At the PET-OMAD-S (machine-learned potential) level, Y3ZrB8 in No. 191 shows a formation energy from the elements of -0.74 eV per atom. According to r2SCAN, TaWMoRu in No. 216 has a resistivity ρ at 300 K of 46.3 μΩ-cm. At the AM05 level, Ba7Sr in Fm-3m shows a formation energy from the elements of 0.12 eV per atom. At the PBEsol level, rutile SnO2 shows a directional harmonic mean hole mass ⟨1/m_h*⟩⁻¹ of 1.397 m_e, a modulus of rigidity (Hill average) of 88.29 GPa, a Young's modulus (Voigt–Reuss–Hill average) of 229.7 GPa, a second-order elastic constant C11 of 230.6 GPa and a second-order elastic constant C12 of 163.0 GPa. As measured, it has a shear modulus of 101.8 GPa (rutile), a Young's modulus of 263 GPa (298 K), a C11 of 261.7 GPa (single crystal) and a C12 of 177.2 GPa (single crystal). According to PBEsol, alpha-Ta (pressurized to 3 GPa) has an average volume per atom of 17.4 Å^3/atom. In the lab, Ta (Im-3m) at ambient pressure shows a volume of 18.06 Å³/atom (diffraction). At the PET-OMAD-S (machine-learned potential) level, ordered RbI0.75Br0.25 in No. 221 shows a bulk modulus of 10 GPa. According to LDA, α-Ti ((0001) biaxial strain, ε = -1.2%) has a theoretical bandgap of 0.00 eV. As measured, unstrained Ti (P63/mmc) has a band gap of 0 eV (a metal, no gap). At the PBEsol level, W2Ta in No. 139 (cell parameters taken from W2Mo) shows a lowest zone-center optical phonon frequency (negative if imaginary) of 174.1 cm⁻¹, a basal-plane resistivity due to electron-phonon scattering at room temperature of 2.795 μΩ-cm, a phonon-limited resistivity along the c axis at room temperature of 3.248 μΩ-cm, an electron-phonon coupling constant λ of 0.147 and an electron mean free path λ (300 K) of 32.94 nm.